How well do first-principles methods describe Cu3In2(PO4)4 (P21/c)?

Density: calculated: r²SCAN+U 4.49 g/cm³; DFT (r2SCAN) 4.49 g/cm³ | lab: 4.519 g/cm³ (monoclinic, calculated from X-ray cell)
Volume: calculated: r²SCAN+U 11.84 Å³/atom; DFT (r2SCAN) 11.85 Å³/atom | lab: 11.76 Å³/atom (diffraction)